HfO<sub>3</sub> [R-3m, no. 166]
functional: MS-B86bl
density of states within about 0.4 eV of the Fermi level: 1.153 states/eV per atom

PuMn<sub>2</sub> [Fd-3m, no. 227]
functional: v2-sregTM
density of states within about 0.2 eV of the Fermi level: 2.491 states/eV per atom

NiCo2CuSn4 [C2/m]
functional: HISS
calculated band gap: 0.00 eV

Y<sub>2</sub>Bi<sub>4</sub>O<sub>9</sub> [C2/m, no. 12]
functional: MACE-MPA-0 (machine-learned potential)
lowest optical phonon at the zone centre (negative if imaginary): -59.34 cm⁻¹

TaAu [P4/mmm, no. 123]
functional: DFT-HSE06
elastic Debye temperature: 279.2 K

ordered RhCoHgAl<sub>0.75</sub>Ga<sub>0.25</sub> [P-43m, no. 215], at 3 gigapascals
functional: DFT-PBEsol
spin polarisation near the Fermi level: -16.01 %
largest spin moment on one atom: 0.210 μB

LiYbAg<sub>2</sub>Sb<sub>2</sub> [P-3m1, no. 164], +3% isotropic strain within the (0001) plane
functional: DFT-r2SCAN
strain normal to the (0001) plane: -2.487 %

PbZrO3 [R-3], +1% uniaxial strain along [0001]
functional: DFT-r2SCAN
mean transverse strain: -0.084 %

ordered KAl<sub>0.5</sub>Ga<sub>0.5</sub>Se<sub>2</sub> [C2, no. 5], C2 ordering, 33% unlike pairs
functional: PET-OMAD-S (machine-learned potential)
formation energy: -1.01 eV per atom

Al<sub>4</sub>MnPd<sub>5</sub> [P4/mmm, no. 123]
functional: DFT-HSE06
remark: not the ground state
volume: 14.5 Å³ per atom

CaGe<sub>4</sub>O<sub>4</sub> [I4<sub>1</sub>/amd, no. 141]
functional: DFT (LDA)
calculated smallest direct gap: 0.403 eV

Pt<sub>4</sub>NiCu<sub>3</sub> [P4/mmm, no. 123], +3% [100] uniaxial strain, lateral dimensions fixed
functional: DFT-PBEsol
mean distance to the nearest neighbour: 2.613 Å
shortest distance from Ni to its first shell of neighbours: 2.604 Å
longest distance from Ni to its first shell of neighbours: 2.761 Å

Pb<sub>3</sub>Ti<sub>2</sub>SnO<sub>9</sub> [Cm, no. 8], uniaxial strain ∥ [001]: -4.5%
functional: DFT-PBEsol
calculated smallest direct gap: 2.449 eV

Sc<sub>4</sub>Ru [R-3m, no. 166]
functional: DFT-PBEsol
formation energy: -0.22 eV per atom

Pb4Rh2Au2CN [I4/mmm]
functional: DFT-HSE06
remark: without LO-TO splitting
highest zone-center phonon frequency: 937 cm⁻¹

Hf<sub>2</sub>PtGe [P2<sub>1</sub>/m, no. 11], +1.5% isotropic strain within the (001) plane
functional: PET-OMat-S (machine-learned potential)
energy relative to the unstrained cell: 3.467 meV/atom
mean in-plane stress, positive in tension: 2.314 GPa

TiTaNbCo [F-43m], on the lattice of TiTaMoCo
functional: TM
density of states within about 0.2 eV of the Fermi level: 0.963 states/eV per atom
mean Fermi velocity: 2.576 10⁵ m/s
largest spin moment on one atom: 0.000 μB

YbRuSe<sub>3</sub> [Pnma, no. 62]
functional: DFT-r2SCAN
remark: doubtful: the cells may be in different spin or electronic states, so their differences needn't come from the stated change
density of states within about 0.4 eV of the Fermi level: 2.219 states/eV per atom

Ga2AlN2As [P63mc]
functional: rSCAN
remark: doubtful: it includes the strain energy of another functional's geometry
formation energy: -0.30 eV per atom

cotunnite (PbCl2) [Pnma], +0.75% shear strain between [010] and [100]
functional: DSH
calculated smallest direct gap: 5.808 eV
observed: PbCl2 (Pnma): band gap 4.86 eV (probably a direct gap, at an unstated temperature, from optical spectra, on microcrystals embedded in NaCl)

V<sub>5</sub>Cr<sub>3</sub> [P4/mmm, no. 123], +2% [110] uniaxial strain, lateral dimensions fixed
functional: DFT-r2SCAN
density of states within about 0.2 eV of the Fermi level: 1.160 states/eV per atom
energy relative to the unstrained cell: 3.364 meV/atom
uniaxial stress, positive in tension: 4.533 GPa

C3H5Br5NNb [Pna21]
functional: rVV10
remark: doubtful
mean electron effective mass: 3.24 electron masses

C<sub>6</sub>H<sub>8</sub>N<sub>10</sub>O<sub>10</sub> [P-1, no. 2], -1.6% isotropic strain within the (010) plane
functional: HSE06+D3
longest distance from H to its first shell of neighbours: 1.029 Å
strain normal to the (010) plane: 1.434 %

CsTlVF2Br4 [I-4m2]
functional: DFT-HSE06
largest spin moment on one atom: 1.002 μB

Fe<sub>6</sub>BSi<sub>2</sub> [P-62m, no. 189]
functional: PET-OMat-S (machine-learned potential)
shear modulus (Hill average): 85.33 GPa
Young's modulus (Hill average): 222.4 GPa
elastic constant C11: 304.0 GPa
elastic constant C12: 164.7 GPa
elastic constant C13: 135.9 GPa
elastic constant C33: 238.6 GPa

Zn<sub>3</sub>S<sub>2</sub>Se [P6<sub>3</sub>mc, no. 186], at 2 gigapascals
functional: optB86b-vdW
median energy of the optical transitions: 5.899 eV

LiTaPtZn [F-43m, no. 216]
functional: DFT (LDA)
formation energy: -0.45 eV per atom

VTi<sub>3</sub>S<sub>4</sub>Te<sub>4</sub> [P3m1, no. 156], fixed VSn<sub>3</sub>S<sub>4</sub>Te<sub>4</sub> cell
functional: rVV10
largest spin moment on one atom: 1.420 μB

Na<sub>3</sub>Ba<sub>3</sub>Sb<sub>2</sub>Bi [P-62m, no. 189], shear strain of +2.4% between the [11-20] and [0001] directions
functional: DD-r²SCANH
calculated smallest direct gap: 1.495 eV

ordered Ca<sub>0.2</sub>Sr<sub>0.8</sub>O [C2/m, no. 12]
functional: rigid-ion Morse (force field)
bulk modulus: 82 GPa

NaFeAlH<sub>6</sub> [P312, no. 149], -0.75% isotropic strain within the (0001) plane
functional: DFT-PBEsol
energy relative to the unstrained cell: 0.765 meV/atom
mean in-plane stress, positive in tension: -1.434 GPa

Zn8AlGa [C2/m], -0.5% biaxial strain in the (001) plane
functional: HISS
volume: 15.2 Å³ per atom